r2SCAN predicts that TaNbAgCo3 (R3m) (remark: doubtful: the cells may be in different spin or electronic states, so their differences needn't come from the stated change) has a density ρ of 11.32 g cm⁻³, an average nearest-neighbor distance ⟨d$_{NN}$⟩ of 2.525 Å, a unit-cell edge length c of 12.03 Å and an average distance from the Ag site to its 6 nearest neighbors of 2.446 Å. r2SCAN gives trigonal NbRu$_{2}$Cu$_{3}$Al$_{2}$ (P3m1) a density ρ of 7.903 g cm⁻³, an average nearest-neighbor distance ⟨d$_{NN}$⟩ of 2.499 Å, a unit-cell edge length a of 4.092 Å, a unit-cell edge length c of 7.821 Å and an average distance from the Ru site to its 11 nearest neighbors of 2.698 Å. r2SCAN gives Sc4Pd4SnPb (P4/mnc) a density ρ of 8.018 g cm⁻³, an average nearest-neighbor distance ⟨d$_{NN}$⟩ of 2.805 Å, a unit-cell edge length a of 7.622 Å and a unit-cell edge length c of 6.640 Å. r2SCAN gives Pb5Se6 (C2/m) a density ρ of 7.564 g cm⁻³, an average nearest-neighbor distance ⟨d$_{NN}$⟩ of 2.966 Å, a unit-cell edge length a of 7.394 Å, a cell parameter along the b axis of 12.79 Å, a unit-cell edge length c of 7.424 Å and a conventional-cell β of 109.2 degrees. r2SCAN+D3(BJ) predicts that orthorhombic indium oxide bromide (Pmmn) has a density ρ of 5.453 g cm⁻³, an average nearest-neighbor distance ⟨d$_{NN}$⟩ of 2.315 Å, a unit-cell edge length a of 3.639 Å, a cell parameter along the b axis of 4.067 Å, a unit-cell edge length c of 8.671 Å and an average distance from the In site to its 4 nearest neighbors of 2.195 Å. In experiments on InOBr (Pmmn), a = 3.611 Å (quoted from ICSD 24059, on the paper's own axes). r2SCAN gives hexagonal Sb$_{3}$S$_{3}$O (P6$_{3}$/m) a density ρ of 4.644 g cm⁻³, an average nearest-neighbor distance ⟨d$_{NN}$⟩ of 2.301 Å, a unit-cell edge length a of 8.271 Å, a unit-cell edge length c of 5.763 Å and an average distance from the S site to its 6 nearest neighbors of 2.908 Å. r2SCAN predicts that tetragonal Ba$_{2}$BiVN$_{4}$ (P4mm) has a density ρ of 6.795 g cm⁻³, an average nearest-neighbor distance ⟨d$_{NN}$⟩ of 2.224 Å, a unit-cell edge length a of 4.063 Å, a unit-cell edge length c of 8.744 Å and an avg. 1NN shell distance (Bi site) of 2.279 Å. r2SCAN predicts that Cu3PTe4 (I-42m) has a density ρ of 5.939 g cm⁻³, an average nearest-neighbor distance ⟨d$_{NN}$⟩ of 2.541 Å, a unit-cell edge length a of 5.927 Å, a unit-cell edge length c of 11.65 Å and an average distance from the P site to its 4 nearest neighbors of 2.567 Å. r2SCAN predicts that A15 Ti$_{3}$Ir (Pm-3n) (uniaxially strained by +1.5% along [110]) has a density ρ of 8.918 g cm⁻³, an average nearest-neighbor distance ⟨d$_{NN}$⟩ of 2.543 Å, a minimum first-shell coordination distance d$_{min}$ of Ir of 2.659 Å, a longest Ir bond length in the first coordination shell of 2.893 Å and a mean lateral strain ε$_{lat}$ of -0.576 %. r2SCAN gives Ta3VC4 (Pm-3m) (+1.6% uniaxial strain along [001]) a density ρ of 12.31 g cm⁻³, an average nearest-neighbor distance ⟨d$_{NN}$⟩ of 2.198 Å, a minimum first-shell coordination distance d$_{min}$ of V of 2.198 Å, a longest V bond length in the first coordination shell of 2.240 Å and a mean lateral strain ε$_{lat}$ of -0.332 %. PBEsol predicts that orthorhombic VNb (Pmm2) has a density ρ of 7.805 g cm⁻³, an average nearest-neighbor distance ⟨d$_{NN}$⟩ of 2.659 Å, a unit-cell edge length a of 4.351 Å, a cell parameter along the b axis of 4.477 Å, a unit-cell edge length c of 6.285 Å and an average distance from the V site to its 8 nearest neighbors of 2.697 Å. r2SCAN gives triclinic SnPTe$_{3}$ (P-1) a density ρ of 5.471 g cm⁻³, an average nearest-neighbor distance ⟨d$_{NN}$⟩ of 2.700 Å, a unit-cell edge length a of 8.221 Å, a cell parameter along the b axis of 8.439 Å and a unit-cell edge length c of 11.45 Å. As measured, SnPTe3 (phase not stated) has a density of 6.18 g/cm³. r2SCAN predicts that Pd2B (I4/mcm) has a density ρ of 10.55 g cm⁻³, an average nearest-neighbor distance ⟨d$_{NN}$⟩ of 2.327 Å, a unit-cell edge length a of 5.386 Å, a unit-cell edge length c of 4.853 Å and an average distance from the Pd site to its 15 nearest neighbors of 2.726 Å. When Pd2B (orthorhombic, Pnnm) is measured, the density is 9.93 g/cm³ (theoretical density from lattice). PBEsol gives cubic VZn$_{7}$ (Fm-3m) a density ρ of 7.649 g cm⁻³, an average nearest-neighbor distance ⟨d$_{NN}$⟩ of 2.692 Å, a unit-cell edge length a of 7.615 Å and an average distance from the V site to its 12 nearest neighbors of 2.692 Å. PBEsol predicts that monoclinic AgRhSi$_{2}$ (P2$_{1}$/m) has a density ρ of 7.286 g cm⁻³, an average nearest-neighbor distance ⟨d$_{NN}$⟩ of 2.485 Å, a unit-cell edge length a of 3.527 Å, a cell parameter along the b axis of 3.709 Å, a unit-cell edge length c of 9.377 Å and a conventional-cell β of 97.16 degrees. r2SCAN gives cubic TiMoCo$_{6}$ (Fm-3m) a density ρ of 9.269 g cm⁻³, an average nearest-neighbor distance ⟨d$_{NN}$⟩ of 2.507 Å, a unit-cell edge length a of 7.090 Å and an average distance from the Mo site to its 12 nearest neighbors of 2.507 Å. r2SCAN predicts that cubic V$_{6}$PdGa (Pm-3) has a density ρ of 7.355 g cm⁻³, an average nearest-neighbor distance ⟨d$_{NN}$⟩ of 2.450 Å, a unit-cell edge length a of 4.774 Å and an average distance from the V site to its 14 nearest neighbors of 2.774 Å. PBEsol predicts that rhombohedral EuNiCu$_{2}$ (R3m) has a density ρ of 8.146 g cm⁻³, an average nearest-neighbor distance ⟨d$_{NN}$⟩ of 2.488 Å, a unit-cell edge length a of 4.084 Å, a unit-cell edge length c of 14.30 Å and an average distance from the Eu site to its 2 nearest neighbors of 2.789 Å. r2SCAN gives Pd8AgGe2 (C2/m) a density ρ of 10.88 g cm⁻³, an average nearest-neighbor distance ⟨d$_{NN}$⟩ of 2.499 Å, a unit-cell edge length a of 14.14 Å, a cell parameter along the b axis of 4.004 Å, a unit-cell edge length c of 6.446 Å and a conventional-cell β of 112.5 degrees. HSE06+D3 predicts that triclinic SbPSe$_{4}$ (P-1) has a density ρ of 4.444 g cm⁻³, an average nearest-neighbor distance ⟨d$_{NN}$⟩ of 2.371 Å, a unit-cell edge length a of 5.874 Å, a cell parameter along the b axis of 7.997 Å, a unit-cell edge length c of 8.302 Å and an average distance from the P site to its 5 nearest neighbors of 2.746 Å. r2SCAN predicts that Co2P (I4/mmm) has a density ρ of 7.425 g cm⁻³, an average nearest-neighbor distance ⟨d$_{NN}$⟩ of 2.211 Å, a unit-cell edge length a of 3.610 Å, a unit-cell edge length c of 5.109 Å and an average distance from the P site to its 6 nearest neighbors of 2.211 Å. In the lab, Co2P (Pnma) shows a density of 7.55 g/cm³ (X-ray). r2SCAN gives Li2CdPbO4 (P2/m) a density ρ of 7.108 g cm⁻³, an average nearest-neighbor distance ⟨d$_{NN}$⟩ of 2.204 Å, a unit-cell edge length a of 5.395 Å, a cell parameter along the b axis of 3.238 Å, a unit-cell edge length c of 5.710 Å and a conventional-cell β of 111.4 degrees. r2SCAN predicts that trigonal Sb$_{2}$AlPAs$_{2}$ (P3m1) (at 3 GPa) has a density ρ of 4.593 g cm⁻³, an average nearest-neighbor distance ⟨d$_{NN}$⟩ of 2.517 Å and an average distance from the Sb site to its 4 nearest neighbors of 2.823 Å. PBEsol predicts that hexagonal CsBaAs (P-62m) has a density ρ of 5.030 g cm⁻³, an average nearest-neighbor distance ⟨d$_{NN}$⟩ of 3.443 Å, a unit-cell edge length a of 8.908 Å, a unit-cell edge length c of 4.974 Å and an average distance from the Cs site to its 12 nearest neighbors of 3.768 Å. r2SCAN gives cubic Ba$_{4}$Pt (Pm-3m) ((001)-plane biaxial strain: +1.5%) a density ρ of 4.673 g cm⁻³, an average nearest-neighbor distance ⟨d$_{NN}$⟩ of 3.462 Å, a minimum first-shell coordination distance d$_{min}$ of Pt of 3.157 Å, a longest Pt bond length in the first coordination shell of 3.236 Å and an ε$_{zz}$ (z normal to the (001) plane) of -0.951 %. PBEsol gives cubic ordered LaAs$_{0.5}$Sb$_{0.5}$ (Fd-3m) a density ρ of 6.367 g cm⁻³, an average nearest-neighbor distance ⟨d$_{NN}$⟩ of 3.109 Å and a unit-cell edge length a of 12.56 Å. HSE06 gives orthorhombic BaSeCl (Immm) a density ρ of 4.075 g cm⁻³, an average nearest-neighbor distance ⟨d$_{NN}$⟩ of 2.882 Å, a unit-cell edge length a of 4.616 Å, a cell parameter along the b axis of 5.842 Å, a unit-cell edge length c of 15.22 Å and an average distance from the Cl site to its 4 nearest neighbors of 3.153 Å. HSE06 predicts that tetragonal Sb$_{3}$Cl$_{14}$Br (I4/m) has a density ρ of 2.687 g cm⁻³, an average nearest-neighbor distance ⟨d$_{NN}$⟩ of 2.376 Å, a unit-cell edge length a of 9.458 Å, a unit-cell edge length c of 13.01 Å and an avg. 1NN shell distance (Sb site) of 2.312 Å. r2SCAN predicts that trigonal ScHf$_{3}$C$_{2}$Te$_{2}$ (P-3m1) (P-3m1 chemical order, 17% hetero-pairs) has a density ρ of 10.10 g cm⁻³, an average nearest-neighbor distance ⟨d$_{NN}$⟩ of 2.483 Å, a unit-cell edge length a of 3.524 Å and a unit-cell edge length c of 26.29 Å. r2SCAN gives orthorhombic Au$_{7}$Ni$_{2}$In$_{2}$ (Immm) a density ρ of 14.82 g cm⁻³, an average nearest-neighbor distance ⟨d$_{NN}$⟩ of 2.762 Å, a unit-cell edge length a of 3.889 Å, a cell parameter along the b axis of 7.846 Å, a unit-cell edge length c of 12.68 Å and an average distance from the Ni site to its 12 nearest neighbors of 2.847 Å. r2SCAN gives tetragonal ZrVNi$_{2}$Ge$_{4}$ (P4mm) a density ρ of 7.642 g cm⁻³, an average nearest-neighbor distance ⟨d$_{NN}$⟩ of 2.516 Å, a unit-cell edge length a of 3.693 Å, a unit-cell edge length c of 8.765 Å and an average distance from the V site to its 12 nearest neighbors of 2.749 Å. r2SCAN+D3(BJ) predicts that W2V2SSe7 (No. 156) has a density ρ of 7.273 g cm⁻³, an average nearest-neighbor distance ⟨d$_{NN}$⟩ of 2.487 Å, a unit-cell edge length a of 3.295 Å, a unit-cell edge length c of 25.61 Å and an average distance from the W site to its 6 nearest neighbors of 2.529 Å.